DFT results

MgMoN2 [P63/mmc], Ru substituting for Mg, 1 in 8; DD-r²SCANH; theoretical max. energy gap near EF 1.120 eV; theoretical ε(lowest unoccupied) − ε(highest occupied) 1.120 eV
rhombohedral HfNb3O6 [R-3], Ta_{Hf} center, 1 out of 4; HSE06; theoretical max. energy gap near EF 1.223 eV; theoretical ε(lowest unoccupied) − ε(highest occupied) 0.484 eV; net μ_spin per cell 1 Bohr magnetons; highest spin moment of any atom 0.069 Bohr magnetons
monoclinic KLaSiS4 [P21], Ca_{K} center, 1 out of 4; r²SCAN+rVV10; theoretical max. energy gap near EF 2.838 eV; theoretical ε(lowest unoccupied) − ε(highest occupied) 0.000 eV
SnZnSSe, ultrathin sheet; HISS; theoretical max. energy gap near EF 2.751 eV; theoretical ε(lowest unoccupied) − ε(highest occupied) 2.751 eV
cubic MnZnCr4S8 [F-43m], neutral V_{S} center (next to 3 Cr and 1 Zn), supercell size: 28 atoms; rMS-RPBEl; theoretical max. energy gap near EF 0.287 eV; theoretical ε(lowest unoccupied) − ε(highest occupied) 0.287 eV
tetragonal Rb3IrO4 [I4/mmm], Cl_{O} center, 25% Cl substitution; LDA; theoretical max. energy gap near EF 1.322 eV; theoretical ε(lowest unoccupied) − ε(highest occupied) 0.479 eV
CsH4AlO2F4 [C2/c], neutral H interstitial, 24-atom cell; LDA; theoretical max. energy gap near EF 2.508 eV; theoretical ε(lowest unoccupied) − ε(highest occupied) 2.508 eV
trigonal MgHgZn4Te6 [P3m1], Al_{Zn} center (site 2 of 4), 6.25% Al substitution; PBEsol; theoretical max. energy gap near EF 0.391 eV; theoretical ε(lowest unoccupied) − ε(highest occupied) 0.000 eV
orthorhombic BaLa2S4 [Cmcm], neutral V_{S} center (next to 3 La), supercell size: 28 atoms; HISS (remark: doubtful: the moment doesn't fit the electron count, so bands are partly filled on this k-mesh); theoretical max. energy gap near EF 2.191 eV; theoretical ε(lowest unoccupied) − ε(highest occupied) 0.000 eV; net μ_spin per cell 1 Bohr magnetons; highest spin moment of any atom 0.049 Bohr magnetons
tetragonal InGa2AlAs4 [I-42m], Sb_{As} center, 1 out of 16; r²SCAN; theoretical max. energy gap near EF 0.844 eV; theoretical ε(lowest unoccupied) − ε(highest occupied) 0.844 eV
beta-manganese tetraborate; HSE06; theoretical max. energy gap near EF 6.064 eV; theoretical ε(lowest unoccupied) − ε(highest occupied) 6.064 eV; highest spin moment of any atom 4.604 Bohr magnetons
monoclinic strontium tungstate (SrWO4) [C2/c], Rh_{W} center, 1 out of 4; MS-B86bl; theoretical max. energy gap near EF 1.286 eV; theoretical ε(lowest unoccupied) − ε(highest occupied) 0.391 eV
orthorhombic silver thiogallate (AgGaS2) [Pna21], Se_{S} center (site 2 of 2), 1 out of 16; DD-RSH-CAM; theoretical max. energy gap near EF 2.821 eV; theoretical ε(lowest unoccupied) − ε(highest occupied) 2.821 eV; vs measured: AgGaS2 (Pna21): band gap 2.7 eV (nanostructure, 295 K, optical absorption)
monoclinic CuZnF5 [C2/c]; HSE12 (remark: not the ground state); theoretical max. energy gap near EF 3.489 eV; theoretical ε(lowest unoccupied) − ε(highest occupied) 2.988 eV; highest spin moment of any atom 1.374 Bohr magnetons
stibnite antimony sulfide, Br_{S} center (3-fold site), 1 out of 24; optB88-vdW; theoretical max. energy gap near EF 0.966 eV; theoretical ε(lowest unoccupied) − ε(highest occupied) 0.000 eV; vs measured: undoped Sb2S3 (Pnma): band gap 1.78 eV (298 K, direct)
alpha-TeO2 [P41212], Y substituting for Te, 1 in 8; WC; theoretical max. energy gap near EF 2.880 eV; theoretical ε(lowest unoccupied) − ε(highest occupied) 0.000 eV; vs measured: undoped TeO2 (P41212): optical gap 3.5 eV
monoclinic ordered CdS0.6Se0.4 [C2], neutral S_{i} center, supercell size: 30 atoms; evGW@r²SCAN; theoretical max. energy gap near EF 1.581 eV; theoretical ε(lowest unoccupied) − ε(highest occupied) 1.581 eV
monoclinic CsTe4 [P21/c], I_{Te} center (site 3 of 4), 1 out of 32; HSE06; theoretical max. energy gap near EF 0.836 eV; theoretical ε(lowest unoccupied) − ε(highest occupied) 0.000 eV
monoclinic ordered InSe0.75S0.25 [Pm]; LDA; theoretical max. energy gap near EF 0.275 eV; theoretical ε(lowest unoccupied) − ε(highest occupied) 0.275 eV
orthorhombic Cs6Y6Zn6BiSe17 [Amm2]; LDA; theoretical max. energy gap near EF 1.563 eV; theoretical ε(lowest unoccupied) − ε(highest occupied) 0.000 eV
GeSe2 [I-42d], Pt substituting for Ge, 1 in 16; HSE06; theoretical max. energy gap near EF 0.980 eV; theoretical ε(lowest unoccupied) − ε(highest occupied) 0.980 eV; net μ_spin per cell 2 Bohr magnetons; highest spin moment of any atom 0.520 Bohr magnetons; vs measured: undoped GeSe2 (amorphous): optical gap 2.18 eV (298 K, Tauc gap)
triclinic HgGaAlS3Se [P1]; TASK; theoretical max. energy gap near EF 2.623 eV; theoretical ε(lowest unoccupied) − ε(highest occupied) 2.623 eV
Cu4In3GaO8 [P2/m], N substituting for O (site 3 of 4), 1 in 16; HSE06; theoretical max. energy gap near EF 0.886 eV; theoretical ε(lowest unoccupied) − ε(highest occupied) 0.000 eV; net μ_spin per cell 1 Bohr magnetons; highest spin moment of any atom 0.356 Bohr magnetons
cubic Ba2TiSnO6 [Fm-3m]; vdW-DF-C09; theoretical max. energy gap near EF 2.804 eV; theoretical ε(lowest unoccupied) − ε(highest occupied) 2.804 eV